Simulation summary

With GGA-PBEsol, we obtain for HfMo5N6 [P-6m2] a calculated energy band gap of 0.0 eV. With r²SCAN, we obtain for InAlO3 [R3] a calculated energy band gap of 2.9 eV. Calculations on Li4PbSe2I2 [P4/mmm] (+2.4% uniaxial strain along [100]) with LDA yield a calculated energy band gap of 0.6 eV. Calculations on KYS2 [R-3m] (+3% uniaxial strain along [1-100]) with HSE06@PBE yield a calculated energy band gap of 3.4 eV. Measurements on KYS2 (R-3m) find a band gap of 4.01 eV (doped, band edge in photoluminescence excitation). Calculations on scandium arsenate [I-4] with PBEsol0 yield a calculated energy band gap of 7.3 eV. With HSE06@PBE, we obtain for Ba2HfPbO6 [P4/mmm] a calculated energy band gap of 2.0 eV. Calculations on 2H-WSe2 [P63/mmc] (at 6 GPa) with HSE06@PBE yield a calculated energy band gap of 1.1 eV. Measurements on WSe2 (P63/mmc) at ambient pressure find a band gap of 1.16 eV (single crystal, indirect, photocurrent spectroscopy). With HSE03, we obtain for Cs2LiInCl6 [Fm-3m] (at 1.5 GPa) a calculated energy band gap of 4.0 eV. Calculations on Mo2S3Se [P3m1] with HSE yield a calculated energy band gap of 1.3 eV. Measurements on Mo2S3Se (alloy, P63/mmc) find an optical gap of 1.79 eV (1 layer, photoluminescence). With rev-vdW-DF2, we obtain for WGeSiO6 [P2] (+1.6% biaxial strain in the (010) plane) a calculated energy band gap of 2.8 eV. Calculations on NaCl-type iron mononitride with HSE (remark: not the ground state) yield a calculated energy band gap of 0.0 eV. With WC, we obtain for LaAlSi [I41md] (+2% biaxial strain in the (001) plane) a calculated energy band gap of 0.0 eV. With GGA-PBEsol, we obtain for SrBi3 [Pm-3m] (on the lattice of CaBi3) a calculated energy band gap of 0.0 eV. Experimentally, unstrained SrBi3 (Pm-3m) has a band gap of 0 eV (a metal, no gap). Calculations on YGaO3 [R32] (on the lattice of YAlO3) with B3LYP yield a calculated energy band gap of 5.4 eV. Calculations on cubic perovskite strontium stannate (at 5 GPa) with HSE06@PBE yield a calculated energy band gap of 3.5 eV. As measured, SrSnO3 (Pnma) at ambient pressure has a band gap of 3.9 eV (powder, 295 K, UV-Vis-NIR reflectance). Calculations on Hf4ZrTiSi2O16 [P-4m2] with LDA yield a calculated energy band gap of 4.0 eV. Calculations on tungsten trioxide [Cmcm] (-3% uniaxial strain along [100]) with r²SCAN yield a calculated energy band gap of 1.6 eV. As measured, unstrained WO3 (γ, monoclinic I) has a band gap of 2.6 eV (298 K). Calculations on ZrTi3O8 [Pmmm] with HSE yield a calculated energy band gap of 3.2 eV. Calculations on GeSi2N4 [Pm] (-3% biaxial strain in the (100) plane, other dimensions held) with RPBE yield a calculated energy band gap of 4.4 eV. With GLLB-SC, we obtain for Na2YAuCl6 [Fm-3m] a calculated energy band gap of 3.8 eV. With GGA-PBE, we obtain for WMoSiN [Pmm2] (+2% uniaxial strain along [010]) a calculated energy band gap of 0.0 eV. Calculations on α-Sr3P2O8 [R-3m] with LAK yield a calculated energy band gap of 6.5 eV. Calculations on HfVNb2N4 [P2/m] with r2SCAN+rVV10 yield a calculated energy band gap of 0.0 eV. Calculations on HfSnO4 [Cmmm] (+1% uniaxial strain along [100]) with GW (G₀W₀@PBE) yield a calculated energy band gap of 3.6 eV.